{"compound": "Ca2Fe2Ge2N", "space_group": "C2/m", "system": "(010) surface, 9.8 Å film", "method": "r²SCAN+rVV10", "calculated band gap [eV]": 0.00}
{"compound": "In4 Sc1 Y3", "space_group": "P4/mmm, no. 123", "system": "neutral In monovacancy (8-fold site), relative to the pure elements, supercell of 32 atoms", "method": "rMS-RPBEl", "remark": "doubtful: it includes the strain energy of another functional's geometry", "E_f [eV]": 1.38}
{"compound": "Au4 Cu1", "space_group": "I4/mmm, no. 139", "system": "neutral Au monovacancy (next to 12 Au), cell size N_atoms = 25", "method": "HSE12", "average DOS within approximately ±0.4 eV of the Fermi level [states/eV per atom]": 0.206}
{"compound": "Fe7 Ir1", "space_group": "I4/mmm, no. 139", "system": "neutral Fe monovacancy (site 1 of 3), cell size N_atoms = 32", "method": "PBEsol+DMFT", "maximum long-time d-shell magnetic moment in the paramagnetic phase [μ_B]": 2.136, "maximum short-time (τ = 0) d-shell moment [μ_B]": 2.543}
{"compound": "Br5 Cs1 Rb4", "space_group": "Immm, no. 71", "system": "Sr-for-Rb substitution (site 2 of 2), sublattice concentration 1/12", "method": "r2SCAN meta-GGA", "a [Å]": 4.969, "unit-cell parameter b [Å]": 7.039, "lattice parameter c [Å]": 24.85, "mean dopant–neighbour distance over the 6 closest atoms [Å]": 3.118, "relative change in volume per atom [%]": 0.961}
{"compound": "zinc aluminate spinel", "space_group": "Fd-3m, no. 227", "system": "Pt-for-Al substitution, sublattice concentration 1/8", "method": "BEEF-vdW", "calculated gap between the highest occupied and lowest unoccupied levels [eV]": 0.477}
{"compound": "Fe4 Ni1 Pd4", "space_group": "I4/mmm, no. 139", "method": "PET-OMat-S (machine-learned potential)", "remark": "without LO-TO splitting", "maximum zone-center phonon frequency (no LO-TO splitting) [cm-1]": 233}
{"compound": "Mg4SnTeSe4", "space_group": "Cm", "method": "PET-OMat-S (machine-learned potential)", "remark": "doubtful: the cell and its end members may not have kept one structure", "enthalpy of mixing ΔH_mix from the Imm2 end members Mg4SnTe5 and Mg4SnSe5 [meV per atom]": 10.08}
{"compound": "Pt1 S9 Se1 Sn4", "space_group": "Cm, no. 8", "method": "DFT-LDA", "calculated max. energy gap near EF [eV]": 0.610, "calculated gap between the highest occupied and lowest unoccupied levels [eV]": 0.610}
{"compound": "Hf1 S8 Sn2 Zr1", "space_group": "C2/m, no. 12", "method": "PET-MAD-S 1.6+D3(BJ) (machine-learned potential)", "incompressibility [GPa]": 45}
{"compound": "W3MoMn8", "space_group": "P3m1", "system": "neutral W-on-Mn antisite (site 4 of 4), 36-atom cell, from the pure elements", "method": "r2SCAN meta-GGA", "E_f [eV]": 0.74}
{"compound": "Al3 Ge2 Ni1 Y3", "space_group": "P-62m, no. 189", "system": "(10-10)-oriented surface, 17.9-Å-thick slab", "method": "vdW-DF", "remark": "doubtful: it includes the strain energy of another functional's geometry", "surface energy γ [J/m²]": 1.04}
{"compound": "C1 Ge5 Sn2", "space_group": "Cmm2, no. 35", "method": "DFT (PBEsol)", "average DOS within approximately ±0.4 eV of the Fermi level [states/eV per atom]": 0.189}
{"compound": "Ba1 Ca1 Sn2 Zn2", "space_group": "P-3m1, no. 164", "method": "optPBE-vdW", "remark": "doubtful: it includes the strain energy of another functional's geometry", "formation energy [eV/atom]": -0.55}
{"compound": "Co3 Ge6 Ni3 Zr1", "space_group": "P31m, no. 157", "system": "neutral Co monovacancy, cell size N_atoms = 39", "method": "r2SCAN meta-GGA", "average DOS within approximately ±0.4 eV of the Fermi level [states/eV per atom]": 0.614}
{"compound": "Ca5Mg4Y", "space_group": "P4/mmm", "system": "(110) surface, 8.2 Å film", "method": "HSEsol", "remark": "doubtful", "average DOS within approximately ±0.2 eV of the Fermi level [states/eV per atom]": 0.808}
{"compound": "germanium-III", "system": "Ni at a substitutional site (site 1 of 2), sublattice concentration 1/48", "method": "LC-ωPBE", "remark": "doubtful", "calculated max. energy gap near EF [eV]": 4.490, "calculated gap between the highest occupied and lowest unoccupied levels [eV]": 4.490}
{"compound": "VRuO3", "space_group": "P-1", "system": "(010) surface, 4.2 Å film", "method": "DFT (PBEsol)", "magnetic moment per atom [μ_B/atom]": 0.00}
{"compound": "Ir1 P1 Te1", "space_group": "P213, no. 198", "method": "TPSS", "electron band mass [mₑ]": 0.60}
{"compound": "beta-UCdO4", "method": "CHGNet 0.3.0+D3(BJ) (machine-learned potential)", "V/N [Å^3/atom]": 14.5, "experiment": "volume 14.09 Å³/atom (diffraction)"}
{"compound": "Al5 As3 In1 P3", "space_group": "P3m1, no. 156", "system": "neutral P monovacancy (site 2 of 3), cell size N_atoms = 36", "method": "r2SCAN meta-GGA", "average DOS within approximately ±0.4 eV of the Fermi level [states/eV per atom]": 0.189}
{"compound": "selenium(IV) oxide", "space_group": "P212121, no. 19", "system": "N-for-O substitution (1-fold site), sublattice concentration 1/16", "method": "BEEF-vdW", "net spin magnetisation per cell [μ_B]": 1, "maximum local spin moment [μ_B]": 0.569}
{"compound": "RuCo2Cu4Au2", "space_group": "Immm", "method": "DFT (PBEsol)", "formation energy [eV/atom]": 0.24}
{"compound": "Fe1 Mn2 Ni1", "space_group": "I-4m2, no. 119", "system": "W-for-Mn substitution (site 1 of 2), sublattice concentration 1/16", "method": "PET-OMat-S (machine-learned potential)", "remark": "doubtful: it relaxed to a cell whose proportions differ from the given one's by over 8%", "substitution energy [eV]": 0.49}